How well do first-principles methods describe Yb8Tl3 (P-1)?

### Volume
| source | value | notes |
|---|---|---|
| expt. | 32.38 Å³/atom | diffraction |
| r²SCAN | 30.47 Å³/atom | calculated |